In2O3 [Cmc21] (+3% biaxial strain in the (001) plane, other dimensions held) was studied in HSE06 hybrid DFT, where its mean nearest-neighbour distance equals 2.018 angstrom, its minimum first-shell distance around O equals 1.981 angstrom and its distance from O to its farthest first-shell neighbor equals 2.120 angstrom.
Within rMS-RPBEl, SrMg2Au2Pb2 [R-3m] is found to have a formation energy of -0.46 eV atom⁻¹.
Sc3Ru4Zn [R-3m] was studied in DFT (PBEsol), where its theoretical Eg equals 0.00 eV.
LaFCl2 [R3m] (under uniaxial strain of +1.5% in the [1-100] direction, other dimensions fixed) was studied in PET-MAD-S 1.6+D3(BJ) (machine-learned potential), where its E(ε) − E(0) equals 1.772 meV atom⁻¹ and its applied uniaxial stress (σ > 0 for tension) equals 1.601 GPa.
Within r2SCAN meta-GGA, GaBiO [R-3m] (fixed FeBiO cell) is found to have a theoretical Eg of 0.00 eV.
Sr2CaMgCu4Sb4 [C2/m] was studied in DFT (PBEsol), where its volume per atom equals 22.8 Å³/atom.
C8H8ClNO6 [P-1] (at 6 GPa) was studied in HSEsol, where its theoretical lowest direct bandgap equals 3.711 eV.
rhombohedral Gd6UO12 was studied in DFT-LDA, where its max. atomic spin moment ms equals 6.886 μB.
Within HSE12, Cu2GeSe3 [Cm] (fixed Cu2GeS3 cell) is found to have an electronic density of states near the Fermi level (within about 0.4 eV) of 0.163 states/eV per atom.
tetragonal H4NI was studied in rev-vdW-DF2, where its C33 equals 22.00 GPa, its C44 equals 7.24 GPa and its Poisson's ratio (Voigt–Reuss–Hill average) equals 0.232.
Within BEEF-vdW, Sn2P3O10 [Cm] (remark: doubtful: the average over energy may be far from the value at the Fermi level itself, and can even change the other way) is found to have an electronic density of states near the Fermi level (within about 0.4 eV) of 0.231 states/eV per atom.
Fe9Al2In [P-3m1] was studied in PBEsol+DMFT, where its largest long-lived d-shell local moment in the paramagnetic state equals 1.843 μB and its largest equal-time local magnetic moment of any d shell equals 2.355 μB.
Fe3Ir [P4/mmm] (+1.2% equibiaxial strain in (001)) was studied in TM, where its volume per atom equals 12.5 Å³/atom.
Within TM, RuPt8 [I4/mmm] is found to have an electronic density of states near the Fermi level (within about 0.2 eV) of 1.773 states/eV per atom.
V2MoSi2 [P4/mbm] was studied in HSE06 hybrid DFT, where its B0 equals 225 GPa.
C6H10Cl4N4Pd [P-1] was studied in rVV10, where its volume per atom equals 12.4 Å³/atom.
Pt3In [I4/mmm] was studied in HSE06 hybrid DFT, where its theoretical Eg equals 0.00 eV. Experiment gives Pt3In (Cu3Au type, Pm-3m) a band gap of 0 eV (a metal, no gap).
Within CHGNet 0.3.0 (machine-learned potential), BaFePtP2 [F222] (-3% uniaxial strain along [110]) is found to have a volume per atom of 20.0 Å³/atom.
Ti5Ga2 [C2/m] was studied in PET-OMat-S (machine-learned potential), where its frequency of the lowest Γ-point optical mode (negative values denote imaginary frequencies) equals 124.7 cm-1.
Within r2SCAN meta-GGA, PuCo3 [R-3m] (+0.5% equibiaxial strain in (0001)) is found to have an electronic density of states near the Fermi level (within about 0.4 eV) of 1.657 states/eV per atom, a spin polarization around the Fermi energy of -7.83 % and a max. atomic spin moment ms of 4.354 μB.
Within HSE06 hybrid DFT, ordered Sr0.5Ca0.5Te2 [P4/nbm] is found to have a volume per atom of 33.1 Å³/atom.
BaCrS2 [P4/nmm] (+3% equibiaxial strain in (001)) was studied in DFT (PBEsol), where its electronic density of states near the Fermi level (within about 0.2 eV) equals 0.164 states/eV per atom, its spin polarization around the Fermi energy equals 77.06 %, its max. atomic spin moment ms equals 3.412 μB, its magnetocrystalline anisotropy K per atom (K > 0 for an easy axis) equals 0.048 meV atom⁻¹, its magnetocrystalline anisotropy energy density (positive for an easy axis) equals 0.320 MJ/m³ and its mL (most magnetic element) equals -0.023 μB.
Within r2SCAN meta-GGA, Sr2YScAg4Zn4 [C2/m] (shear strain of +3.38% between the [001] and [010] directions) is found to have a mean nearest-neighbour distance of 2.805 angstrom, a minimum first-shell distance around Ag of 2.588 angstrom and a distance from Ag to its farthest first-shell neighbor of 3.101 angstrom.
Within HSE06 hybrid DFT, Al7NP6 [R3m] (on the lattice of Ga7NP6) is found to have a theoretical Eg of 1.56 eV.
FePd2Au [R-3m] was studied in PET-OMat-S (machine-learned potential), where its G_Hill equals 44.38 GPa, its Hill-averaged Young's modulus equals 121.2 GPa, its C11 equals 213.5 GPa, its C12 equals 121.8 GPa, its C13 equals 106.8 GPa and its C33 equals 246.8 GPa.
Within HSE06 hybrid DFT, Hf2TiSi2 [C2/m] is found to have a theoretical Eg of 0.00 eV.
Within DFT (PBEsol), MnGe [P213] (spins parallel) is found to have a unit-cell parameter a of 4.682 angstrom, a mass density of 8.253 g/cc and a mean nearest-neighbour distance of 2.386 angstrom. Measurements on MnGe (B20 cubic, P213) find a = 4.769 Å (10 K, neutron powder diffraction).
ordered Ti2AlSn2.5Ge0.5 [Cm] was studied in r2SCAN meta-GGA, where its electronic density of states near the Fermi level (within about 0.4 eV) equals 0.426 states/eV per atom.
Within rVV10, C6H16B2Cl4N2 [P-1] (+4.5% biaxial strain in the (001) plane, other dimensions held) is found to have an effective mass of electrons of 1.13 m_0.
L12 TiAl3 (+1.5% equibiaxial strain in (001)) was studied in WC, where its volume per atom equals 15.7 Å³/atom.
Pb3GeS2Se2 [Cmmm] was studied in TASK, where its energy at which optical absorption first reaches 10 per micrometre equals 1.935 eV, its reflectivity R(λ = 589 nm) equals 43.41 %, its refractive index at 589 nm equals 4.742, its optical constant k at λ = 589 nm equals 0.742, its refractive index at 193 nm equals 0.791 and its optical constant k at λ = 193 nm equals 1.913.
AlSiO3 [P-31m] (uniaxial [1-100] strain of +1%) was studied in DFT (PBEsol), where its harmonic average of the effective mass of holes over crystal directions equals 0.814 m_0, its E(ε) − E(0) equals 1.019 meV atom⁻¹ and its applied uniaxial stress (σ > 0 for tension) equals 3.002 GPa.